Calculated properties

r²SCAN run on Fe₅Ir₄ (I4/mmm, tetragonal), shear strain of +2.4% between the [110] and [001] directions (remark: not the ground state) finished: net moment = 1.55 μB/atom
r²SCAN run on rhombohedral PbZrO₃ (R3c, rhombohedral) finished: volume = 14.5 Å³/atom; vs measured: PbZrO3 (Pbam): volume 14.27 Å³/atom (100 K, diffraction)
LDA run on Pt₅Al₆ (Immm, orthorhombic) finished: volume = 14.7 Å³/atom
PET-OMat-S (machine-learned potential) run on Pt₅CuP (P4/mmm, tetragonal) finished: shear modulus (Hill average) = 63.14 GPa, Young's modulus (Hill average) = 172.4 GPa, elastic constant C11 = 282.4 GPa, elastic constant C12 = 204.4 GPa, elastic constant C13 = 166.1 GPa, elastic constant C33 = 285.2 GPa
PET-OMAD-S (machine-learned potential) run on Al₃In₃P₂Bi₃Sb (Pmm2, orthorhombic) finished: lowest optical phonon at the zone centre (negative if imaginary) = 26.12 cm⁻¹
BEEF-vdW run on Y8C2BiP3 (Amm2) (remark: doubtful: it includes the strain energy of another functional's geometry) finished: energy of formation = -0.76 eV/atom
GGA-PBEsol run on KHF₂ (P6₃/mmc, hexagonal) finished: mean electron mass = 0.64 m_e
GGA-PBEsol run on NaIn₃Sb₂Te₂ (P4̄m2, tetragonal), keeping the AgIn₃Sb₂Te₂ lattice finished: mean distance to the nearest neighbour = 2.786 Å, mean distance from the Na site to its 4 nearest neighbours = 2.896 Å
r²SCAN run on LiAlSiGeO₆ (P2, monoclinic), +1% biaxial strain parallel to (010) finished: hole mass (harmonic mean over directions) = 2.489 m_e, energy relative to the unstrained cell = 0.913 meV/atom, mean in-plane stress, positive in tension = 1.183 GPa
LDA run on SnMo₂S₃Se₃ (P3m1, trigonal) finished: density of states within about 0.2 eV of the Fermi level = 0.163 states/eV per atom
GGA-PBEsol run on AuAlS₂ (P4₂/m, tetragonal) (remark: doubtful: it relaxed to a cell whose proportions differ from the given one's by over 8%) finished: volume = 25.0 Å³/atom
PET-OMat-S (machine-learned potential) run on V₄Mo₃Cu (P4/mmm, tetragonal) finished: shear modulus (Hill average) = 51.06 GPa, Young's modulus (Hill average) = 140.8 GPa, elastic constant C11 = 311.3 GPa, elastic constant C12 = 147.6 GPa, elastic constant C13 = 136.0 GPa, elastic constant C33 = 285.0 GPa
r²SCAN run on Hf₂Ti₄AgSb (Pm, monoclinic) finished: volume = 18.5 Å³/atom
HSE06 run on La3Ag2NiGa2Sn (Imm2) finished: density of states within about 0.4 eV of the Fermi level = 0.516 states/eV per atom
MACE-MPA-0 (machine-learned potential) run on Mg₂PtSn (Cmc2₁, orthorhombic) finished: shear modulus (Hill average) = 22.73 GPa, Young's modulus (Hill average) = 61.34 GPa, Poisson's ratio (Hill average) = 0.349, longitudinal speed of sound in a polycrystal = 3.647 km/s, transverse speed of sound in a polycrystal = 1.756 km/s, elastic Debye temperature = 215.1 K
HSE06+D3(BJ) run on V2ReS6 (Cm), +0.75% uniaxial strain along [010] finished: density of states within about 0.2 eV of the Fermi level = 0.319 states/eV per atom